Computed values

compound & space group & system & experiment & theory & remark & result \\
\hline
Fe$_6$NbGe$_6$ & P6/mmm & - & - & r2SCAN & - & magnetic moment 0.0 μB per atom \\
Al$_2$Ca$_5$Si$_3$O$_{14}$ & C2/c & (010) slab & - & r2SCAN & - & surface energy 1.3 J/m² \\
Hg$_3$Pd$_{13}$ & Amm2 & - & - & r2SCAN & - & formation energy -0.1 eV per atom \\
Pd$_4$Ca$_3$As$_4$ & Pmmm & - & - & r2SCAN & - & density 6.37 g/cm³; energy above competing phases -6 meV/atom; cohesive energy 4.07 eV/atom; states at Fermi level 0.34 per eV per atom \\
GdHCl$_2$ & P2$_1$/m & (100) slab & - & r2SCAN+rVV10 & - & ionization energy 7.5 eV \\
WTiTlO$_5$F & Ima2 & - & - & r2SCANh & - & volume 15 Å³ per atom \\
MnZnTeO$_6$ & P$\bar{3}$1c & - & - & r2SCAN & - & magnetic moment 0.0 μB per atom \\
CaY2BeO5 & P21/c & - & - & r2SCAN & - & bulk modulus 94 GPa \\
ScCrTeO6 & P-31c & - & - & r2SCAN+U, quasi-harmonic to first order & - & mean linear thermal expansion at 300 K by r2SCAN+U 5.5 10⁻⁶/K; mean linear thermal expansion from 300 to 1000 K by r2SCAN+U 7.0 10⁻⁶/K; mean Grüneisen parameter at 300 K by r2SCAN+U 1.05; thermal pressure coefficient at 300 K by r2SCAN+U 2.76 MPa/K; thermal expansion along a at 300 K by r2SCAN+U 4.4 10⁻⁶/K; thermal expansion along b at 300 K by r2SCAN+U 4.4 10⁻⁶/K \\
TaAs & I41md & (103) surface & - & RPBE & on the As side of (103), C next to As and Ta, O to Ta & barrier to splitting gaseous CO2 in RPBE 0.68 eV \\
NiHf$_4$Ge$_4$ & C2/m & - & - & r2SCAN & - & volume 17 Å³ per atom \\
Ti$_3$SiN$_2$ & P6$_3$/mmc & $\mathrm{Cl_{i}}$ & - & r2SCAN & - & volume that one added Cl atom takes up 19.7 Å³; change of the cell's net moment with one Cl atom added 0.00 μB \\
Cd2SnGeP4 & I-4 & - & - & evGW0 from r2SCAN & - & least direct gap by evGW0 1.45 eV \\
Sc$_2$Cl$_3$ & C2/m & - & - & vdW-DF3-opt2 & - & magnetic moment 0.0 μB per atom \\
Bi$_3$RbO$_4$I$_2$ & Amm2 & - & - & r2SCAN & - & density 7.15 g/cm³; energy above competing phases 41 meV/atom; cohesive energy 3.44 eV/atom \\
CeCo9Si4 & I4/mcm & - & - & r2SCAN & - & bulk modulus 194 GPa \\
AgCu$_4$Er & F$\bar{4}$3m & - & - & r2SCAN & +2.04 eV on another face & adsorption energy of H less that of S by r2SCAN 2.35 eV \\
zircon-type HfSiO$_4$ & - & - & formation enthalpy -2050 kJ/mol, or -3.542 eV/atom (powder, 298 K, drop solution calorimetry) & SCAN & - & formation energy -3.4 eV per atom \\
InSiSe$_3$ & P$\bar{3}$1m & - & - & G0W0@r2SCAN & - & calculated band gap by G0W0 1.87 eV \\
α-PbO2-type SnO$_2$ & - & - & SnO2 (P42/mnm): formation enthalpy -577.6 kJ/mol (298 K) & r2SCAN & - & formation energy -1.9 eV per atom \\
SnCuLi$_2$ & Fm$\bar{3}$m & (221) slab & - & r2SCAN & - & surface energy 0.6 J/m² \\
Ni$_{15}$Co$_2$Sc$_2$ & R$\bar{3}$m & - & - & r2SCAN & - & largest atomic moment 1.98 μB; magnetisation 0.58 T; size of the spin polarisation at Fermi level 68 %; lead of parallel spins over the best other order 23 meV per magnetic atom \\
Rh$_5$Ni$_5$Nd$_2$ & Pmmm & - & - & r2SCAN & 4f moments left out; the magnetic order is undecided & magnetic moment 0.0 μB per atom \\
AlCa$_3$Na$_3$Sb$_4$ & P6$_3$mc & (10$\bar{1}$0) slab & - & r2SCAN+rVV10 & - & semilocal electron affinity 2.04 eV; semilocal ionisation energy 2.64 eV \\